DFT results

Sb [Pm-3m] by r²SCAN+rVV10 -> V/N 29.1 Å^3/atom; vs experiment: volume 31.55 Å³/atom (diffraction)
PtNiGeSi [P4mm] by PBE -> V/N 14.2 Å^3/atom
BiSbSeTe2 [C2/m], -1.5% biaxial strain in the (100) plane by PBE+D3 -> V/N 32.3 Å^3/atom
Sr2Mn2O5 [Pbam] by CHGNet 0.3.0 (machine-learned potential) (remark: not the ground state) -> V/N 13.3 Å^3/atom; vs experiment: volume 12.58 Å³/atom (diffraction)